According to r2SCAN meta-GGA, ZrSiO4 (space group #186) has a volume of 23.3 Å³/atom. Experiment gives ZrSiO4 (I41/amd) a volume of 10.91 Å³/atom (diffraction).

At the DFT-LDA level, Cu2CdSnS2Te2 (space group #42) (at a pressure of 2 GPa) shows a volume of 23.6 Å³/atom.

According to SevenNet-0+D3(BJ) (machine-learned potential), HfTiSe4 (space group #4) has a volume of 21.0 Å³/atom.

According to Stillinger-Weber (force field), Zn2SeTe (space group #156) has a volume of 25.6 Å³/atom.